PBEsol+D3 run on zinc-blende InAs (space group F-43m), -4.5% biaxial strain in the (001) plane, other dimensions held (remark: without LO-TO splitting) finished: highest zone-center phonon frequency = 252 cm⁻¹ [experimental value: unstrained InAs (F-43m): highest zone-centre phonon 221.8 cm⁻¹ (polycrystal, 295 K, micro-Raman)]
DFT (PBE) run on Cs2NiSb2 (space group Cmcm, orthorhombic) finished: largest spin moment on one atom = 0.000 μB
DFT (PBEsol) run on Ba3Al2Si2 (space group Immm), +3% biaxial strain in the (010) plane, other dimensions held finished: mean distance to the nearest neighbour = 2.980 Å, shortest distance from Si to its first shell of neighbours = 2.580 Å, longest distance from Si to its first shell of neighbours = 2.580 Å
r2SCAN+D3(BJ) run on WMoP2I2 (space group Pmc21), -1.5% biaxial strain in the (010) plane finished: volume = 21.9 Å³ per atom
DFT (PBEsol) run on Ga2PAs (space group P3m1, trigonal), (0001) plane strained biaxially by +1.5% finished: mean electron effective mass = 0.08 electron masses
DFT (PBE) run on IrRh (space group P4/mmm), -1.5% biaxial strain in the (001) plane finished: density of states within about 0.2 eV of the Fermi level = 1.143 states/eV per atom, mean Fermi velocity = 5.977 10⁵ m/s, energy relative to the unstrained cell = 11.72 meV/atom, mean in-plane stress, positive in tension = -8.852 GPa
PBE+U run on Na2Cr9O19 (space group C2/m) finished: computed gap between filled and empty bands at the mesh's k-points, which can be wider than the band gap (0 if under 0.1 eV) = 0.00 eV
r2SCAN+rVV10 run on PbGe3Se4 (space group Pm, monoclinic), (001) plane strained biaxially by +1.5% finished: volume = 25.5 Å³ per atom